Calculated properties

compound; space group; system; theory; remark; result; observed
Y2ScIn3N6; Pm; -; DFT (PBE); -; enthalpy of formation -0.7 eV atom⁻¹; -
alpha-quartz silicon(IV) oxide; -; (0001) surface, 12.7 Å film; PBE+D3(BJ); -; CBM depth below vacuum 4.5 eV; SiO2 (phase not stated): electron affinity 0.9 eV
aluminium; No. 225; (111) surface, 13.8 Å film; r2SCAN meta-GGA; -; E_vac − EF 4.1 eV; work function 4.3 eV (single crystal, (111) face)
Bi4TeS5; -; sheet; DFT (PBE); -; CBM depth below vacuum 5.3 eV; -
GaInSeTe; No. 8; sheet, 1 layer; GLLB-SC; -; CBM effective mass 0.23 m0; -
CuAuYLaO4; No. 187; silver dopant on a copper site, 1 in 6; HSE03; -; "calculated largest energy gap near the Fermi level 3.308 eV; calculated HOMO-LUMO energy gap ΔEHL 3.308 eV"; -
PdFe3; No. 65; (010) surface, 6.3 Å film; WC; -; "D(E) averaged from about 0.2 eV below to about 0.2 eV above EF 0.915 states/eV per atom; spin polarization near the Fermi level -65.16 %; maximum atom-resolved spin moment 2.973 Bohr magnetons"; -
TiSeTe; No. 156; sheet, 5 layers; PBE+D3(BJ); doubtful; E_vac − EF 4.8 eV; -
Ni2Fe3; -; (0001) film, about 8 Å thick ({111} on the underlying cubic axes), with Mo for the outermost Fe; DFT (PBE); doubtful; "mean NN distance 2.369 Å; out-of-plane distance between the outermost atoms 7.217 Å; substituent–host NN distance in the slab 2.370 Å"; -
ZrWSeTe3; No. 156; neutral vacancy on the tellurium sublattice (site 3 of 3), 24-atom cell; rev-vdW-DF2; -; "average outward movement of the atoms coordinating the defect site -0.156 Å; largest host-atom relaxation distance 0.190 Å"; -
FeB-type hafnium monosilicide; No. 62; (001) surface, 10.4 Å film; DFT-LDA; -; calculated band gap Eg 0.0 eV; -
HfZr3Se4S4; C2; -; r2SCAN meta-GGA; -; enthalpy of formation -1.6 eV atom⁻¹; -
RuTiO4; No. 65; (010) surface, 9.9 Å film; DFT (PBEsol); doubtful; E_surf 0.8 J m⁻²; -
GaInN2; No. 156; germanium dopant on a gallium site, 1 in 9; DFT (PBEsol); -; "a-axis length 3.358 Å; c-axis lattice parameter 5.520 Å; average of the 4 shortest interatomic distances from the doping site 1.933 Å; relative variation of the volume per atom 0.606 %"; -
L21 InAu2Sc; -; (110) surface, 9.5 Å film; r2SCAN meta-GGA; -; "mean NN distance 2.886 Å; extent of the slab's atomic coordinates along the surface normal 7.451 Å; shortest interatomic distance 2.849 Å"; -
NaBiF4; R-3m; (11-20) surface, 8.0 Å film; DFT (PBE); -; ionization potential 6.4 eV; -
SnSiO4; Cmmm; (010) surface, 16.1 Å film; DFT (PBEsol); -; CBM depth below vacuum 5.7 eV; -
CaH2O2; No. 164; sheet, 2 layers; DFT-LDA; -; CBM depth below vacuum 1.1 eV; -
orthorhombic GeS; Pnma; sheet, 1 layer; revPBE; -; ionization potential 4.8 eV; GeS (orthorhombic (GeS-type, Pnma)): ionisation energy 5.7 eV (photoemission)
SnSiGe2; No. 156; neutral antisite germanium on the silicon sublattice (site 3 of 3), 36-atom cell; DFT (PBEsol); -; "average outward movement of the atoms coordinating the defect site 0.043 Å; largest host-atom relaxation distance 0.044 Å"; -
MgSiAsP; I212121; -; DFT (PBEsol); -; "longitudinal wave velocity of the polycrystalline aggregate 5.989 km s⁻¹; isotropic aggregate VS 3.130 km s⁻¹; Debye temperature from elastic constants 372.3 K"; -
ZnCdS2; No. 156; (11-20) surface, 3.9 Å film; RPBE; -; ionization potential 6.1 eV; -
L12 Pd3Pt; Pm-3m; neutral Pt-on-Pd antisite, 32-atom cell, Pd-rich; DFT (PBEsol); -; formation enthalpy 0.0 eV; -
ZrTiP2Cl2; -; sheet; r2SCAN meta-GGA; -; "a-axis length 3.602 Å; length of lattice vector b 6.237 Å; out-of-plane distance between the outermost atoms 3.015 Å"; -